Computed values

We ran HSE on orthorhombic As1 Ga2 In2 P3 in Cmm2 (Cmm2 ordering) and found that its lattice parameter a is 8.078 angstrom, its unit-cell edge length b is 8.104 angstrom, its unit-cell parameter c is 5.770 angstrom, its density is 4.721 g/cc and its mean NN distance is 2.445 angstrom.
When Mn5Ir4 in I4/mmm (at 3 GPa) is calculated with GGA-PBEsol (remark: not the ground state; doubtful), the lattice parameter a is 7.890 angstrom, the unit-cell parameter c is 3.647 angstrom, the density is 15.27 g/cc, the mean NN distance is 2.580 angstrom, the minimum distance from Ir to its nearest neighbors is 2.580 angstrom and the maximum first-shell bond length around iridium is 2.645 angstrom.
We ran r²SCAN on BaAl2SnO6 in P4/mmm (at 4 GPa) and found that its lattice parameter a is 3.775 angstrom, its unit-cell parameter c is 7.331 angstrom, its density is 6.454 g/cc, its mean NN distance is 1.993 angstrom, its minimum distance from O to its nearest neighbors is 1.771 angstrom and its maximum first-shell bond length around oxygen is 1.896 angstrom.
We ran GGA-PBEsol on orthorhombic SrRuO₃ and found that its lattice parameter a is 5.499 angstrom, its unit-cell edge length b is 7.797 angstrom, its unit-cell parameter c is 5.533 angstrom, its density is 6.627 g/cc, its mean NN distance is 2.074 angstrom and its minimum distance from Ru to its nearest neighbors is 1.980 angstrom. Experimentally, it has a = 5.532, b = 7.849, c = 5.573 Å (orthorhombic perovskite, Pnma setting, powder XRD, on the paper's own axes) and a density of 6518 kg/m³ (orthorhombic perovskite).
When MnGe in P213 (spins up-up-down-down) is calculated with GGA-PBEsol, the lattice parameter a is 4.641 angstrom, the density is 8.478 g/cc and the mean NN distance is 2.353 angstrom. As measured, MnGe (cubic B20, P213) has a = 4.795 Å (300 K, synchrotron powder X-ray diffraction).
We ran GGA-PBE on orthorhombic As2 Co1 Cs1 Rb1 in Cmcm and found that its lattice parameter a is 6.985 angstrom, its unit-cell edge length b is 16.22 angstrom and its unit-cell parameter c is 5.714 angstrom.
We ran HSE on scheelite-type CaMoO₄ in I4₁/a (pressurized to 2 GPa) and found that its lattice parameter a is 5.210 angstrom, its unit-cell parameter c is 11.35 angstrom, its density is 4.313 g/cc, its mean NN distance is 1.876 angstrom, its minimum distance from O to its nearest neighbors is 1.763 angstrom and its maximum first-shell bond length around oxygen is 1.763 angstrom. When CaMoO4 (H0_4, I41/a) at ambient pressure is measured, a = 5.24, c = 11.46 Å. When CaMoO4 (scheelite, I41/a) at ambient pressure is measured, the density is 4.28 g/cm³.
When triclinic In4 Te4 Zr1 in P-1 (uniaxial strain ∥ [001]: -1%) is calculated with GGA-PBEsol, the lattice parameter a is 4.210 angstrom, the unit-cell edge length b is 7.294 angstrom, the unit-cell parameter c is 9.493 angstrom, the density is 6.558 g/cc, the mean NN distance is 2.984 angstrom and the minimum distance from In to its nearest neighbors is 3.080 angstrom.
We ran GGA-PBEsol on LuScCu2Si2 in P-6m2 and found that its lattice parameter a is 4.060 angstrom, its unit-cell parameter c is 13.59 angstrom, its density is 6.902 g/cc and its mean NN distance is 2.514 angstrom.
We ran r2SCAN+D3(BJ) on PdO2F2 in P-1 (+2.4% biaxial strain in the (100) plane) and found that its lattice parameter a is 4.577 angstrom, its unit-cell edge length b is 5.531 angstrom, its unit-cell parameter c is 5.786 angstrom, its density is 4.651 g/cc, its mean NN distance is 1.715 angstrom and its minimum distance from O to its nearest neighbors is 1.290 angstrom.
We ran r²SCAN on monoclinic Ge3 O8 Pb1 in C2/m (uniaxial strain ∥ [010]: +1.6%) and found that its lattice parameter a is 8.945 angstrom, its unit-cell edge length b is 6.144 angstrom, its unit-cell parameter c is 4.564 angstrom, its density is 7.326 g/cc, its mean NN distance is 1.915 angstrom and its minimum distance from Pb to its nearest neighbors is 2.130 angstrom.
When tetragonal Ca1 Ga3 Zn1 in I-4m2 is calculated with r²SCAN, the lattice parameter a is 4.181 angstrom, the unit-cell parameter c is 10.90 angstrom, the density is 5.483 g/cc and the mean NN distance is 2.653 angstrom.